Calculated properties

Formula	Symmetry	Theory	Phonon-limited resistivity at 300 K [μΩ cm]	expt.
Y4PSe3	I4/mmm	r²SCAN	23	-
CoNiSnSb	P3m1, trigonal	r²SCAN	9	-
Ba3Ir4Pb4	I-43m, cubic	GGA-PBEsol	106	-
Th2CPo	R-3m, rhombohedral	GGA-PBEsol	42	-
LiMgNiSb	F-43m	r²SCAN	33	-
WRh3	P63/mmc	r²SCAN	22	-
NaCa2N	P63/mmc, hexagonal	GGA-PBEsol	9	-
CaMgPd2	P4/mmm, tetragonal	GGA-PBEsol	6	-
NbSiAs	P4/nmm, tetragonal	GGA-PBEsol	39	resistivity 410 μΩ cm (300 K)
W2Ir3Zn	P-6m2, hexagonal	GGA-PBEsol	10	-
Zr2RuPd	Fm-3m, cubic	GGA-PBEsol	32	-
NbRu3H	Pm-3m, cubic	r²SCAN	11	-